{"formula": "TiVCl6", "sg": "R-3", "xc": "PBE", "density ρ [g/cm³]": 2.86, "energy relative to the most stable decomposition products [meV per atom]": 86, "E_coh [eV/atom]": 3.81, "density of states at the Fermi level [per eV per atom]": 0.22}
{"formula": "Li₂WTcO₆", "sg": "R3", "xc": "r2SCAN", "density ρ [g/cm³]": 6.44, "energy relative to the most stable decomposition products [meV per atom]": 38, "E_coh [eV/atom]": 5.60}
{"formula": "Si2ON2", "sg": "Imm2", "xc": "r²SCAN+rVV10", "V/N [Å^3/atom]": 11.8, "measured": "Si2ON2 (Cmc21): volume 11.82 Å³/atom (diffraction)"}
{"formula": "lithium nitride hydride (Li₄NH)", "sg": "I4₁/a", "xc": "PBE", "V/N [Å^3/atom]": 9.7, "measured": "volume 9.79 Å³/atom (293 K, diffraction)"}
{"formula": "GdTa₃Ge", "sg": "Pmmn", "xc": "r2SCAN", "density ρ [g/cm³]": 12.78, "energy relative to the most stable decomposition products [meV per atom]": 61, "E_coh [eV/atom]": 6.70, "density of states at the Fermi level [per eV per atom]": 0.76}
{"formula": "K₃CoO₄", "sg": "C2/m", "xc": "r²SCAN+U", "magnetic moment per atom [μ_B/atom]": 0.00}
{"formula": "TmYbPt₆B₂", "sg": "P4mm", "xc": "PBE", "V/N [Å^3/atom]": 15.9}
{"formula": "NaLuSe₂", "sg": "P6₃/mmc", "xc": "r2SCAN", "V/N [Å^3/atom]": 25.2}
{"formula": "CuCrO(PO₄)", "sg": "C2/c", "xc": "PBE+U", "V/N [Å^3/atom]": 10.9}
{"formula": "Ba₂ScTaS₆", "sg": "P2₁/c", "xc": "PBE", "calculated band gap [eV]": 0.87}
{"formula": "Eu₄Be₃Si₃F₂", "sg": "R3m", "xc": "r2SCAN", "shear modulus μ [GPa]": 54.8, "elastic modulus (E) [GPa]": 129}
{"formula": "Ba₃Cd₂As₄", "sg": "C2/m", "xc": "r2SCAN", "magnetic moment per atom [μ_B/atom]": 0.00}